Computed values

Formula; Symmetry; Case; Method; Remark; Result; experimental value
CaI2 (calcium iodide); No. 166; neutral point defect Ca_i, 36-atom cell; optB88-vdW; -; "computed widest gap near the Fermi level 3.322 eV; computed gap between filled and empty levels 0.000 eV"; undoped CaI2 (P-3m1): band gap 6.0 eV
BrCl2Rb; No. 194; neutral point defect Kr_i, 32-atom cell; BEEF-vdW; -; "computed widest gap near the Fermi level 2.437 eV; computed gap between filled and empty levels 2.437 eV"; -
Cs2RuCl6 (cesium hexachlororuthenate(IV)); No. 225; -; DFT-HSE06; doubtful; computed widest gap near the Fermi level 1.838 eV; -
CsLiMgS2 (cesium lithium magnesium sulfide); No. 12; neutral point defect v_S (5-fold site), 30-atom cell; vdW-DF2; -; "computed widest gap near the Fermi level 1.611 eV; computed gap between filled and empty levels 1.439 eV"; -
Li2O (lithium oxide); No. 225; point defect Hg_Li, 1 in 32; rev-vdW-DF2; doubtful; computed widest gap near the Fermi level 2.109 eV; undoped Li2O (Fm-3m): band gap 8.0 eV (single crystal)
ordered In0.4Ga0.6N; No. 119; neutral point defect Cu_i, 50-atom cell; DFT-HSE06; -; "computed widest gap near the Fermi level 1.211 eV; computed gap between filled and empty levels 0.000 eV"; In0.4Ga0.6N (alloy, P63mc): band gap 2.05 eV (film, optical transmission)
SSeTeZn3; No. 44; point defect P_Se, 1 in 5; DFT-HSE06; -; "computed widest gap near the Fermi level 1.971 eV; computed gap between filled and empty levels 0.000 eV"; -
ScInN2; P-4m2; neutral In-on-Sc antisite, 32-atom cell; DFT-r2SCAN; -; "computed widest gap near the Fermi level 1.617 eV; computed gap between filled and empty levels 1.617 eV"; -
MgBe2Te3 (magnesium beryllium telluride); No. 9; -; DFT-HSE06; -; "computed widest gap near the Fermi level 2.751 eV; computed gap between filled and empty levels 2.751 eV"; -
Cd2Zn6S5Se3; P3m1; -; MN12-SX; -; "computed widest gap near the Fermi level 1.774 eV; computed gap between filled and empty levels 1.774 eV"; -
H3GaNF3; C2; P substituting for N, 1 in 6; vdW-DF3-opt1; -; "computed widest gap near the Fermi level 4.323 eV; computed gap between filled and empty levels 4.323 eV"; -
cubic BP; -; Cu substituting for B, 3.7% Cu; DFT-r2SCAN; -; "computed widest gap near the Fermi level 0.730 eV; computed gap between filled and empty levels 0.000 eV"; undoped BP (adamantine, F-43m): band gap 2.0 eV (300 K)